First-principles data

* trigonal TiMoReS6 (P3m1), at a pressure of 1 GPa: rVV10 net magnetization 0.06 μ_B/atom
* rhombohedral ordered Rb0.5NaLi1.5P (R-3m): DFT (PBEsol) ρ_calc 1.942 g/cm3, average nearest-neighbor distance ⟨dNN⟩ 2.664 Å, unit-cell edge length a 5.500 Å, length of lattice vector c 20.97 Å, avg. NN distance at the Li site (2 neighbors) 2.386 Å
* tetragonal Ba3Bi2S7 (I4/mmm): MACE-MPA-0 (machine-learned potential) (remark: without LO-TO splitting) maximum zone-center phonon frequency (no LO-TO splitting) 332 cm-1
* trigonal SnPt2S4Se2 (P3m1): HSE06+D3 unit-cell edge length a 3.619 Å, length of lattice vector c 16.69 Å, ρ_calc 6.974 g/cm3, average nearest-neighbor distance ⟨dNN⟩ 2.466 Å, shortest Sn–X distance (X in the first shell) 2.551 Å, longest Sn–X distance (X = first-shell neighbor) 2.646 Å
* rhombohedral B7As3Sb4 (R3), under biaxial strain of -3.6% in the (0001) plane: hybrid DFT (HSE06) electron effective mass m* 0.32 m_e
* monoclinic ordered Hg0.6Zn0.4S (Cm): PET-OMat-S (machine-learned potential) ΔHf -0.39 eV atom⁻¹
* monoclinic Ba2UP2O10 (C2/m): DFT (PBEsol) mean atomic volume 15.4 Å^3/atom [expt.: volume = 15.35 Å³/atom (293 K, diffraction)]
* monoclinic C10H8N3O6V (C2): N12 calculated minimum direct band gap 3.047 eV
* monoclinic C4H7BrINTe2 (Cc), uniaxial strain ε = +1% along [001]: PBE0-1/3 calculated bandgap energy 4.03 eV
* tetragonal Ti2W2AgCu5 (P4mm): WC (remark: doubtful: it includes the strain energy of another functional's geometry) ΔHf 0.13 eV atom⁻¹
* BaAl2Ga2O7 (P63/m): DFT (PBEsol) mean atomic volume 12.2 Å^3/atom
* tetragonal EuAg2Si2 (I4/mmm), under biaxial strain of -1.6% in the (110) plane: DFT (PBEsol) net magnetization 1.35 μ_B/atom
* triclinic C4H10Se (P1), under biaxial strain of +1.5% in the (010) plane: r2SCAN+D3(BJ) (remark: doubtful) b-axis length 5.243 Å, length of lattice vector c 10.73 Å
* WP (I41/amd): DFT (r2SCAN) density of states within about 0.2 eV of the Fermi energy 0.510 states/eV per atom
* Nb2CrB6 (P6/mmm): MS-PBEl density of states within about 0.2 eV of the Fermi energy 0.307 states/eV per atom, spin polarization near the Fermi level 14.07 %, largest atomic spin magnetic moment 2.088 Bohr magnetons
* monoclinic C6H10F6N2Si (P2/c), at a pressure of 2 GPa: r2SCAN+rVV10 (remark: doubtful) harmonic average of the effective mass of holes over crystal directions 4.336 m_e
* trigonal GeIn4STe6 (P-3m1), under biaxial strain of -2% in the (0001) plane: MS0 density of states within about 0.4 eV of the Fermi energy 0.292 states/eV per atom
* orthorhombic BaSr3O3 (Imm2), under biaxial strain of -0.5% in the (001) plane: DFT (PBEsol) (remark: doubtful: the gap is so narrow that the bands may be inverted) harmonic average of the effective mass of holes over crystal directions 0.469 m_e
* triclinic AuCu2GaS4 (P1): GAM density of states within about 0.4 eV of the Fermi energy 0.623 states/eV per atom
* tetragonal PrAgAl3 (I4mm), +1.5% equibiaxial strain in (100), other strain components zero: PBEsol+U density of states within about 0.2 eV of the Fermi energy 0.251 states/eV per atom, spin polarization near the Fermi level -4.77 %, largest atomic spin magnetic moment 1.930 Bohr magnetons
* orthorhombic dicalcium cuprate (Immm): DFT (PBEsol) mean atomic volume 12.3 Å^3/atom [expt.: volume = 12.56 Å³/atom (diffraction)]
* trigonal ordered Ga0.625Al0.375Se0.625S0.375 (P3m1), at a pressure of 3 GPa: DFT (LDA) harmonic average of the effective mass of holes over crystal directions 0.347 m_e
* orthorhombic GaScO3 (Cmcm): DFT (PBEsol) calculated bandgap energy 3.21 eV
* B1 zirconium(III) nitride: rev-vdW-DF2 elastic stiffness c44 121.7 GPa, ν (Hill average) 0.250, vL (polycrystal) 8.040 km s⁻¹, polycrystalline transverse sound velocity 4.641 km s⁻¹, Debye temperature from elastic constants 669.9 K [expt.: C44 = 138 GPa (295 K, neutron scattering), Poisson's ratio = 0.25, Debye temperature = 515 K (calorimetric, heat capacity)]